PBE+D3(BJ) run on trigonal Hf₃V₂Se₁₀ (space group #164), (0001) biaxial strain, ε = -1.5% (remark: doubtful) finished: net spin moment = 0.14 μB per atom
GGA-PBEsol run on cubic TiAl (space group #221), in the unit cell of ScAl finished: avg. NN distance rNN = 2.896 Å, average distance from the Ti site to its 8 nearest neighbors = 2.896 Å
GGA-PBEsol run on cubic Tl₂SiF₆ (space group #225), (111) biaxial strain, ε = -3% finished: volume per atom = 16.2 Å^3/atom
r2SCAN+D3(BJ) run on Ba2N (space group R-3m) (remark: doubtful) finished: E_f = -0.66 eV atom⁻¹
GGA-PBEsol run on orthorhombic ordered Zr₀.₇₅Hf₀.₂₅O₂ (space group #25) finished: maximum distance from Hf to its first-shell neighbors = 2.062 Å
PET-OMAD-S (machine-learned potential) run on Ge3SiO8 (space group Cmmm), +1% biaxial strain in the (001) plane finished: ΔE vs. the undeformed cell = 2.092 meV/atom, mean in-plane normal stress in the tension-positive convention = 3.602 GPa
r²SCAN run on V2OsO6 (space group P42/mnm) finished: net spin moment = 0.54 μB per atom
SevenNet-0 (machine-learned potential) run on BAl5As6 (space group Pmm2) finished: Debye temperature from elastic constants = 355.7 K
DFT-LDA run on alpha-Ge₃N₄, +1% biaxial strain in (0001), no Poisson relaxation finished: softest optical mode frequency at q = 0 (negative if unstable) = 115.3 1/cm, mean electronic dielectric constant ε∞ = 5.129
HSE run on rhombohedral Mn₃SnN (space group #166), (0001) biaxial strain, ε = +2.4% finished: calculated Eg = 0.00 eV
r²SCAN run on monoclinic HfTi₃Ge₄Si₄ (space group #5) finished: E_f = -0.43 eV atom⁻¹
PBE0 run on WZ InAs finished: calculated Eg = 1.27 eV; vs experiment: InAs (wurtzite, P63mc): band gap = 0.48 eV (nanostructure, 10 K, polarized photocurrent spectroscopy)
GGA-PBE run on PtNiCu2Al4 (space group Pmm2) finished: volume per atom = 13.4 Å^3/atom
SevenNet-l3i5 (machine-learned potential) run on orthorhombic SbNbO₄ (space group #65) finished: volume per atom = 13.9 Å^3/atom; vs experiment: SbNbO4 (Pna21): volume = 13.47 Å³/atom (diffraction)
GGA-PBE run on SnO₂, sheet finished: ionisation energy = 8.36 eV
TPSS run on hexagonal ordered Hf₀.₅Zr₀.₅N (space group #187) (remark: doubtful: it includes the strain energy of another functional's geometry) finished: E_f = -1.82 eV atom⁻¹